{"formula": "CdTl4Sb4Se", "sg": "R3m, no. 160", "xc": "SevenNet-l3i5 (machine-learned potential)", "bulk modulus [GPa]": 34}
{"formula": "AlSnGe2C3N", "sg": "Pm, no. 6", "xc": "HISS", "highest zone-centre vibration of the computed cell [cm⁻¹]": 845.3, "energy of mixing from AlSn3C3N and AlGe3C3N in the Pm structure [meV/atom]": 53.14}
{"formula": "barium zincate", "sg": "Cmcm, no. 63", "case": "+1% biaxial strain in the (010) plane", "xc": "PBEsol", "energy relative to the unstrained cell [meV/atom]": 1.424, "mean in-plane stress, positive in tension [GPa]": 1.672}
{"formula": "Nb2Fe", "sg": "I4/mcm", "xc": "MACE-MPA-0 (machine-learned potential)", "bulk modulus [GPa]": 188}
{"formula": "B2AsSb", "sg": "P-4m2, no. 115", "xc": "HSE06", "volume [Å³/atom]": 15.7}
{"formula": "Tl2MnCl5Br", "sg": "I4mm, no. 107", "xc": "MACE-MPA-0 (machine-learned potential)", "remark": "without LO-TO splitting", "highest zone-center phonon [cm-1]": 309}
{"formula": "gurimite (barium orthovanadate)", "case": "+1.5% uniaxial strain along [1-100]", "xc": "PBEsol", "remark": "without LO-TO splitting", "highest zone-center phonon [cm-1]": 862}
{"formula": "ordered Cd0.25Zn0.75O", "sg": "P-43m, no. 215", "xc": "PET-OMAD-S (machine-learned potential)", "remark": "without LO-TO splitting", "highest zone-center phonon [cm-1]": 508}
{"formula": "Ag3Cu", "sg": "I4/mmm, no. 139", "xc": "EAM (force field)", "shear modulus (Hill average) [GPa]": 35.79, "Young's modulus (Hill average) [GPa]": 97.49, "elastic constant C11 [GPa]": 142.0, "elastic constant C12 [GPa]": 108.5, "elastic constant C13 [GPa]": 103.6, "elastic constant C33 [GPa]": 144.2}
{"formula": "Ga4NPAs2", "sg": "P-4m2", "xc": "PET-OMAD-S (machine-learned potential)", "mean lattice thermal conductivity at 300 K [W/(m K)]": 14.75, "lattice thermal conductivity across the c axis at 300 K [W/(m K)]": 15.74, "lattice thermal conductivity along the c axis at 300 K [W/(m K)]": 12.78, "mean lattice thermal conductivity at 300 K with a single isotope of each element [W/(m K)]": 14.95}
{"formula": "zinc sulfide", "sg": "P3m1, no. 156", "case": "-1% biaxial strain in the (10-10) plane", "xc": "LDA", "volume [Å³/atom]": 18.5, "observed": "unstrained ZnS (10-layer polytype, P63mc): volume = 19.76 Å³/atom (diffraction)"}
{"formula": "PtNi", "sg": "R-3m, no. 166", "case": "on the lattice of CuNi", "xc": "HSE06", "remark": "without LO-TO splitting", "highest zone-center phonon [cm-1]": 291}
{"formula": "Mn3FeNi2", "sg": "P4/mmm, no. 123", "case": "-1.5% biaxial strain in the (110) plane", "xc": "MEAM (force field)", "energy relative to the unstrained cell [meV/atom]": 5.103, "mean in-plane stress, positive in tension [GPa]": -4.739}
{"formula": "MoRu2RhAl2", "sg": "P4mm, no. 99", "xc": "PBEsol", "elastic constant C33 [GPa]": 306.9, "elastic constant C44 [GPa]": 151.3, "Drude plasma energy (mean over directions) [eV]": 5.386, "Drude plasma energy (in the basal plane) [eV]": 6.247, "Drude plasma energy (along c) [eV]": 2.995, "resistivity times mean free path, ρλ (mean over directions) [10⁻¹⁶ Ω m²]": 9.728}
{"formula": "Na4RaP2", "sg": "R-3m, no. 166", "xc": "HSE06", "calculated smallest direct gap [eV]": 1.356}
{"formula": "MgZnS2", "sg": "Pna21", "case": "-0.5% biaxial strain in the (001) plane", "xc": "HISS", "calculated smallest direct gap [eV]": 4.592}
{"formula": "InGaAsBi", "sg": "P-4m2", "xc": "PET-OMat-S (machine-learned potential)", "bulk modulus [GPa]": 40}
{"formula": "MgCd3Hg2S6", "sg": "P3m1", "case": "+0.8% uniaxial strain along [11-20]", "xc": "SevenNet-l3i5+D3(BJ) (machine-learned potential)", "lowest optical phonon at the zone centre (negative if imaginary) [cm⁻¹]": 18.30}
{"formula": "Rb2AuCuSe2", "sg": "C2/m, no. 12", "case": "+1% uniaxial strain along [001]", "xc": "r2SCAN", "lowest optical phonon at the zone centre (negative if imaginary) [cm⁻¹]": 25.07, "mean electronic relative permittivity": 4.388, "long-wavelength refractive index (mean over directions)": 2.095}
{"formula": "ordered Cd0.25Zn0.75Se", "sg": "R3m, no. 160", "case": "-1.2% biaxial strain in the (11-20) plane", "xc": "PBEsol", "volume [Å³/atom]": 23.4}
{"formula": "ordered Ta0.125Nb0.875", "sg": "P4/mmm, no. 123", "case": "on the lattice of TaW7", "xc": "MACE-MPA-0 (machine-learned potential)", "remark": "without LO-TO splitting", "highest zone-center phonon [cm-1]": 260}
{"formula": "NaAgHgGeSSe3", "sg": "P1, no. 1", "xc": "r2SCAN", "density [g/cm³]": 5.268, "mean distance to the nearest neighbour [Å]": 2.430, "lattice constant a [Å]": 5.778, "lattice constant b [Å]": 5.819, "lattice constant c [Å]": 7.411, "mean distance from Ag to its 4 nearest neighbours [Å]": 2.642}
{"formula": "Ca3GaO", "sg": "Pm-3m", "case": "-1.6% biaxial strain in the (001) plane", "xc": "TM", "remark": "doubtful: the k-mesh, or the interpolation on it, may be too coarse", "volume [Å³/atom]": 21.3}
{"formula": "CuGaTeS", "sg": "Cc", "xc": "HSE12s", "electron effective mass [m_e]": 0.16}
{"formula": "zinc silicate", "sg": "P-3m1, no. 164", "xc": "rigid-ion Morse (force field)", "remark": "without LO-TO splitting", "highest zone-center phonon [cm-1]": 897}
{"formula": "ordered Zn0.5Hg0.5Te", "sg": "P3m1, no. 156", "case": "-3% biaxial strain in the (11-20) plane", "xc": "HSE06", "volume [Å³/atom]": 31.2}
{"formula": "Zr3P2O3", "sg": "Cmcm, no. 63", "xc": "r2SCAN", "density [g/cm³]": 4.486, "mean distance to the nearest neighbour [Å]": 2.195, "lattice constant a [Å]": 5.109, "lattice constant b [Å]": 10.49, "lattice constant c [Å]": 10.59, "mean distance from the P site to its 4 nearest neighbours [Å]": 2.589}
{"formula": "Ca2CdZnTe2Se2", "sg": "Pmm2", "xc": "PBEsol+D3(BJ)+SOC", "electron effective mass [m_e]": 0.18}
{"formula": "CuCd2AlS4", "sg": "I-4, no. 82", "xc": "PET-OMAD-S (machine-learned potential)", "shear modulus (Hill average) [GPa]": 23.79, "Young's modulus (Hill average) [GPa]": 64.30, "elastic constant C11 [GPa]": 92.64, "elastic constant C12 [GPa]": 63.83, "elastic constant C13 [GPa]": 62.29, "elastic constant C33 [GPa]": 87.35}
{"formula": "InGaAlBAs4", "sg": "I-4, no. 82", "case": "on the lattice of InGaAlBP4", "xc": "PBE0", "calculated band gap [eV]": 2.05}
{"formula": "coesite (silica)", "case": "+1.2% biaxial strain in the (100) plane", "xc": "r2SCAN", "static dielectric constant": 5.0, "observed": "unstrained SiO2 (phase not stated): static permittivity = 3.9"}
{"formula": "TiTa2SiC4", "sg": "P3m1, no. 156", "xc": "SevenNet-0 (machine-learned potential)", "lowest optical phonon at the zone centre (negative if imaginary) [cm⁻¹]": 51.49}